crystal  space group  system  theory  remark  result  lab value
hexagonal Ta$_2$NbN$_3$  No. 174  -  PET-OMat-S (machine-learned potential)  -  stiffness matrix element C44 188.9 GPa; polycrystalline Poisson's ratio ν (Hill average) 0.256; aggregate compressional wave velocity V$_P$ 6.711 km s⁻¹; transverse elastic wave velocity in the polycrystal 3.845 km s⁻¹; θ$_D$ from elastic constants 561.0 K  -
tetragonal Au$_2$ZnSiS$_4$  No. 82  -  LDA (VWN)  -  calculated min. direct gap 0.529 eV  -
tetragonal CrPt$_3$  No. 139  up-up-down-down spin configuration  DFT (PBEsol)  -  N(E) within ~0.4 eV of E$_F$ 1.074 states/eV per atom; maximum local spin moment 2.261 μB; magnetic energy difference ΔE vs. the FM-start calculation -37.76 meV per Cr atom  CrPt3 (Pm-3m): ordered moment 2.88 μB (for Cr, polarized neutron diffraction)
Li2SrAsP  I4mm  -  r2SCAN meta-GGA  -  volume per atom 19 Å³ per atom  -
tetragonal Ir$_8$Ni  No. 139  at 15 gigapascals  r2SCAN meta-GGA  -  volumetric strain -3.744 %  -
hexagonal magnesium indium sulfide  No. 186  -0.5% [1$\bar{1}$00] uniaxial strain  rev-vdW-DF2  -  volume per atom 24 Å³ per atom  unstrained MgIn2S4 (Fd-3m): volume 21.80 Å³/atom (diffraction)
orthorhombic Hf$_2$FeSi  No. 38  -  TM  doubtful: it includes the strain energy of another functional's geometry  energy relative to the Cmcm phase 43.07 meV/atom  -
tetragonal Co$_2$AlCu  No. 99  -  HSE06 hybrid DFT  doubtful: it includes the strain energy of another functional's geometry  formation enthalpy -0.1 eV/atom  -
ZnLuAlSe4  I-4  at 1 GPa  DFT-LDA  -  calculated E$_{gap}$ 1.8 eV  -
Ag2Al2S3Te  C2  -0.8% uniaxial strain along [001]  DFT (PBEsol)  -  electron band mass 0.19 m₀  -
monoclinic TiNb$_4$  No. 12  -  HSE06 hybrid DFT  -  lowest Γ-point phonon frequency excluding acoustic modes (imaginary reported as negative) 71.21 cm^-1  -
As4SnS8  F-43m  at 4.5 GPa  TASK  -  hole effective mass m$_h$* harmonically averaged over directions 0.679 m₀; median photon energy hν for optical transitions 4.446 eV  -
cubic plutonium dodecaboride  No. 225  +3% [001] uniaxial strain  r2SCAN meta-GGA  -  N(E) within ~0.4 eV of E$_F$ 0.162 states/eV per atom; spin polarisation of the electronic states near the Fermi level 23.02 %; maximum local spin moment 4.546 μB; strain energy per atom 9.074 meV/atom; uniaxial stress σ (positive in tension) 12.23 GPa  -
rhombohedral Au$_2$CuSn$_4$  No. 166  in the Au$_2$AgSn$_4$ lattice  HSE03+SOC  -  N(E) within ~0.2 eV of E$_F$ 0.384 states/eV per atom  -
Fe4Ni3Mn  Pmmm  -  HSE06 hybrid DFT  doubtful: it relaxed to a cell whose proportions differ from the given one's by over 8%  N(E) within ~0.2 eV of E$_F$ 0.257 states/eV per atom; spin polarisation of the electronic states near the Fermi level -17.48 %; Voigt–Reuss–Hill shear modulus 58.58 GPa; aggregate Young's modulus Y (VRH) 154.7 GPa; maximum local spin moment 3.991 μB; polycrystalline Poisson's ratio ν (Hill average) 0.321  -
tetragonal MgHgGe$_2$P$_4$  No. 82  -  r2SCAN meta-GGA  -  stiffness matrix element C13 58.10 GPa; stiffness matrix element C33 99.59 GPa; stiffness matrix element C44 51.35 GPa; polycrystalline Poisson's ratio ν (Hill average) 0.279; aggregate compressional wave velocity V$_P$ 5.200 km s⁻¹; transverse elastic wave velocity in the polycrystal 2.877 km s⁻¹  -
monoclinic Ti$_2$Hf$_2$O$_7$  No. 12  -  DFT (PBEsol)  doubtful: it relaxed to a cell whose proportions differ from the given one's by over 8%  volume per atom 14 Å³ per atom  -
rhombohedral Sr$_3$Sc$_4$O$_9$  No. 146  -  r2SCAN meta-GGA  -  electron band mass 0.91 m₀  -
rhombohedral Ba$_2$LaTaO$_6$  No. 148  -  AM05  -  electron band mass 0.81 m₀  -
Ag7In  Fmmm  -  DFT (PBEsol)  -  N(E) within ~0.2 eV of E$_F$ 0.282 states/eV per atom; Voigt–Reuss–Hill shear modulus 30.34 GPa; aggregate Young's modulus Y (VRH) 83.52 GPa; polycrystalline Poisson's ratio ν (Hill average) 0.376; aggregate compressional wave velocity V$_P$ 3.817 km s⁻¹; transverse elastic wave velocity in the polycrystal 1.699 km s⁻¹  -
cubic ZrFeCo$_4$  No. 216  -3.6% equibiaxial strain in (001)  PBEsol+DMFT  -  largest screened d-shell local moment in the paramagnetic phase 2.499 μB; highest instantaneous on-site magnetic moment of the d electrons 2.723 μB  -
rhombohedral Au$_2$TaSe  No. 166  -  DFT (PBEsol)  -  N(E) within ~0.2 eV of E$_F$ 0.609 states/eV per atom; mean Fermi speed 3.967 10⁵ m/s; Voigt–Reuss–Hill shear modulus 25.69 GPa; aggregate Young's modulus Y (VRH) 71.83 GPa; stiffness matrix element C11 153.6 GPa; stiffness matrix element C12 81.08 GPa  -
tetragonal Ca$_3$YPt$_4$  No. 139  -  PET-OMAD-S (machine-learned potential)  -  K$_0$ 84 GPa  -
orthorhombic MnPt$_7$  No. 65  +0.75% equibiaxial strain in (001)  PBEsol+DMFT  -  largest screened d-shell local moment in the paramagnetic phase 3.933 μB; highest instantaneous on-site magnetic moment of the d electrons 4.043 μB  -
MgIn4Sb4S  R3m  -  r2SCAN meta-GGA  -  formation enthalpy -0.4 eV/atom  -
Sr4SeTe3  Cmmm  -1.2% uniaxial strain along [100]  PBEsol+D3  -  hole effective mass m$_h$* harmonically averaged over directions 0.357 m₀  -
tetragonal Sr$_2$Pd$_3$AgBi$_4$  No. 115  -  r2SCAN+rVV10  doubtful: it includes the strain energy of another functional's geometry  formation enthalpy -0.6 eV/atom  -
monoclinic RbNa$_2$Tl$_3$I$_6$  No. 12  -  PET-OMAD-S (machine-learned potential)  -  lowest Γ-point phonon frequency excluding acoustic modes (imaginary reported as negative) 24.48 cm^-1  -
tetragonal Ba$_2$NiP$_2$  No. 139  at 2 gigapascals  HSE06 hybrid DFT  -  magnetization M 0.4 μB/atom  -
orthorhombic MnFe$_3$Co$_2$Ni$_2$  No. 38  at 10 gigapascals  DFT (PBEsol)  -  lattice parameter a 2.425 Å; lattice parameter b 9.698 Å; lattice parameter c 6.910 Å; theoretical density 9.355 g/cm3; mean nearest-neighbour distance 2.393 Å; minimum distance from Fe to its nearest neighbors 2.415 Å  -
Mg3N2  P63/mmc  -  HSE12  -  calculated min. direct gap 2.855 eV  Mg3N2 (Ia-3): band gap 2.8 eV
rhombohedral Zr$_6$CSb  No. 148  -  r2SCAN+SOC  doubtful: it includes the strain energy of another functional's geometry  formation enthalpy -0.5 eV/atom  -